| formula | space group | case | method | remark | result | observed |
|---|---|---|---|---|---|---|
| ZrTiS4 | I-4m2 | - | DFT (LDA) | doubtful | electronic density of states near the Fermi level (within about 0.2 eV) 0.123 states/eV per atom | - |
| B27 titanium monosilicide | - | under biaxial strain of +2.25% in the (001) plane, other dimensions fixed | revPBE | - | electronic density of states near the Fermi level (within about 0.2 eV) 0.326 states/eV per atom | - |
| Hg₃PAs | P6̄m2 | - | PW91 | - | electronic density of states near the Fermi level (within about 0.2 eV) 0.292 states/eV per atom | - |
| yttrium monosulfide | Fm3̄m | in the LaS lattice | DFT (PBEsol) | - | electronic density of states near the Fermi level (within about 0.2 eV) 0.561 states/eV per atom; mean Fermi velocity ⟨v_F⟩ 7.293 10⁵ m/s | - |
| Ag₂NiSn intermetallic | P4/nmm | biaxially strained by +3% in the (110) plane | vdW-DF2 | - | electronic density of states near the Fermi level (within about 0.2 eV) 0.493 states/eV per atom | - |
| PtGe | F-43m | on the lattice of SnGe | DFT (PBEsol) | - | electronic density of states near the Fermi level (within about 0.2 eV) 0.576 states/eV per atom; mean Fermi velocity ⟨v_F⟩ 6.869 10⁵ m/s | - |
| half-Heusler MnAuSb | - | in the MnPtSb lattice | DFT (r2SCAN) | - | electronic density of states near the Fermi level (within about 0.2 eV) 0.262 states/eV per atom; mean Fermi velocity ⟨v_F⟩ 5.578 10⁵ m/s; spin polarization near the Fermi level -32.28 %; largest on-site spin moment 4.285 μ_B | unstrained MnAuSb (F-43m): ordered moment 4.2 μB (for Mn) |
| Sn5C4Ge | R3m | - | r²SCAN+rVV10 | - | electronic density of states near the Fermi level (within about 0.2 eV) 0.190 states/eV per atom | - |
| FeRhPdNi intermetallic | Pmmm | - | LAK | - | electronic density of states near the Fermi level (within about 0.2 eV) 0.396 states/eV per atom; mean Fermi velocity ⟨v_F⟩ 5.599 10⁵ m/s; spin polarization near the Fermi level -28.85 %; largest on-site spin moment 3.372 μ_B | - |
| La2TiVO6 | Fm-3m | - | DFT (r2SCAN) | - | electronic density of states near the Fermi level (within about 0.2 eV) 0.225 states/eV per atom; spin polarization near the Fermi level 25.43 % | - |
| AgCu₂Au intermetallic | P3m1 | biaxially strained by -2.4% in the (101̄0) plane | revPBE | - | electronic density of states near the Fermi level (within about 0.2 eV) 0.302 states/eV per atom; mean Fermi velocity ⟨v_F⟩ 11.06 10⁵ m/s; mean in-plane normal stress in the tension-positive convention -3.590 GPa | - |
| sulfur | Cmmm | - | BLYP | - | electronic density of states near the Fermi level (within about 0.2 eV) 0.534 states/eV per atom; mean Fermi velocity ⟨v_F⟩ 13.60 10⁵ m/s | - |
| LiZrNbAg intermetallic | Pmm2 | biaxially strained by +1% in the (100) plane | DFT (PBE) | - | electronic density of states near the Fermi level (within about 0.2 eV) 0.981 states/eV per atom; mean in-plane normal stress in the tension-positive convention 1.389 GPa | - |
| hafnium niobium nitride (HfNb₄N₅) | Immm | - | DFT (PBEsol) | - | electronic density of states near the Fermi level (within about 0.2 eV) 0.347 states/eV per atom | - |
| hafnium molybdenum nitride (HfMo₃N₄) | P3̄m1 | - | DFT (r2SCAN) | - | electronic density of states near the Fermi level (within about 0.2 eV) 0.355 states/eV per atom | - |
| FeCoPdNi intermetallic | Pmmm | - | DFT (r2SCAN) | - | electronic density of states near the Fermi level (within about 0.2 eV) 0.455 states/eV per atom; mean Fermi velocity ⟨v_F⟩ 5.089 10⁵ m/s; spin polarization near the Fermi level -40.93 %; largest on-site spin moment 3.131 μ_B | - |
| Cu₂NBr | C2 | - | revPBE+D3(BJ) | doubtful | electronic density of states near the Fermi level (within about 0.2 eV) 0.221 states/eV per atom | - |
| ordered PtNiGe₀.₅Si₁.₅ | Pm | - | AM05 | - | electronic density of states near the Fermi level (within about 0.2 eV) 0.252 states/eV per atom | - |
| Ti₂TaWRu₄ intermetallic | P4/mmm | - | rev-vdW-DF2 | - | electronic density of states near the Fermi level (within about 0.2 eV) 1.228 states/eV per atom | - |
| Ru₂Ni intermetallic | P4/nmm | - | DFT (LDA) | - | electronic density of states near the Fermi level (within about 0.2 eV) 1.205 states/eV per atom | - |
| Ni₂PtPd intermetallic | P4/mmm | - | DFT (PBEsol) | - | electronic density of states near the Fermi level (within about 0.2 eV) 1.553 states/eV per atom; mean Fermi velocity ⟨v_F⟩ 2.632 10⁵ m/s; spin polarization near the Fermi level -68.49 %; largest on-site spin moment 0.823 μ_B | - |
| In₂Ag₃Sn₂ intermetallic | C2/m | +1.5% shear, axes [100] and [010] | PBE+SOC | - | electronic density of states near the Fermi level (within about 0.2 eV) 0.338 states/eV per atom; strain energy 0.391 meV/atom; shear stress τ 0.099 GPa | - |
| tetragonal cesium superoxide | I4/mmm | biaxially strained by -1.2% in the (001) plane | DFT (LDA) | - | electronic density of states near the Fermi level (within about 0.2 eV) 2.020 states/eV per atom; mean Fermi velocity ⟨v_F⟩ 1.079 10⁵ m/s; strain energy 1.635 meV/atom; mean in-plane normal stress in the tension-positive convention -1.069 GPa | - |
| Mn₆RuPd intermetallic | P6̄m2 | biaxially strained by +1.5% in the (0001) plane | DFT (LDA) | - | electronic density of states near the Fermi level (within about 0.2 eV) 1.107 states/eV per atom | - |